{"compound": "V2CO", "space_group": "I41/amd, #141", "method": "SG4", "atomic volume [A^3/atom]": 9.0}
{"compound": "InGaTe3", "space_group": "Cmc21", "system": "+1.5% uniaxial strain along [100]", "method": "HSE06+D3(BJ)", "atomic volume [A^3/atom]": 30.4}
{"compound": "orthorhombic osmium diboride", "space_group": "Pmmn, #59", "system": "at a pressure of 3 GPa", "method": "DFT (r2SCAN)", "atomic volume [A^3/atom]": 9.1, "measured": "OsB2 (Pmmn) at ambient pressure: volume 9.18 Å³/atom (diffraction)"}
{"compound": "Al4As2PSb", "space_group": "I-4, #82", "method": "HISS+SOC", "atomic volume [A^3/atom]": 23.5}
{"compound": "NaLi2F3", "space_group": "Immm, #71", "method": "r²SCAN+SOC", "atomic volume [A^3/atom]": 9.8}
{"compound": "silver hexafluorophosphate (AgPF6)", "space_group": "Fm-3m, #225", "method": "optB88-vdW", "atomic volume [A^3/atom]": 17.3}
{"compound": "BeCdSSe", "space_group": "P3m1", "method": "DFT (r2SCAN)", "atomic volume [A^3/atom]": 21.0}
{"compound": "Ca2FeAgO6", "space_group": "R-3, #148", "method": "DFT-PBEsol", "atomic volume [A^3/atom]": 11.2}